First-principles data

cinnabar-type HgSe in P3121, (10-10) surface, 13.5 Å film / HSE06@PBE / computed smallest direct gap: 1.786 eV; vs lab value: bulk HgSe (F-43m): band gap 0.0 eV (zero-gap material)
ZrAsBr in P3m1, two-dimensional structure, 3-layer-thick film / LDA / computed smallest direct gap: 0.514 eV
Sn3Ge in P3m1, (11-20) surface, H-capped slab of thickness 9.1 Å / PBE+D3(BJ) / computed smallest direct gap: 0.772 eV
alpha-quartz SiO2, (0001) surface, 9.2 Å thin film / PBEsol / computed smallest direct gap: 3.650 eV; vs lab value: bulk SiO2 (P42/mnm): optical gap 8.75 eV (single crystal, 290 K, optical absorption threshold)
orthorhombic GeS in Pnma / LDA / computed smallest direct gap: 1.075 eV; vs lab value: smallest direct gap 1.59 eV (single crystal, 295 K, photoreflectance)
Ga3P2As in P3m1, (11-20) surface, 3.9 Å thin film / HSE06@PBE / computed smallest direct gap: 2.681 eV
Al2GaAs3 in Imm2, (100) surface, 6.1 Å thin film / PBE / computed smallest direct gap: 0.723 eV
SnBa2O4 in I4/mmm, (001) surface, 6.7 Å thin film / HSE06@PBE / computed smallest direct gap: 3.695 eV
sphalerite ZnSe / LDA / computed smallest direct gap: 1.291 eV; vs lab value: band gap 2.6 eV (0 K)
Zn2SeTe in R3m / PBE+D3 / computed smallest direct gap: 0.785 eV; vs lab value: ZnSe0.5Te0.5 (alloy, F-43m): band gap 2.3 eV
cubic InP in F-43m, (110) surface, 6.3 Å thin film / GLLB-SC / computed smallest direct gap: 2.033 eV; vs lab value: bulk InP (sphalerite, F-43m): band gap 1.3 eV
Sn2TiS4Se2 in Cm, two-dimensional structure, 2-layer-thick film / PBE+D3(BJ) (remark: doubtful: the gap is so narrow that the bands may be crossed or inverted) / computed smallest direct gap: 0.494 eV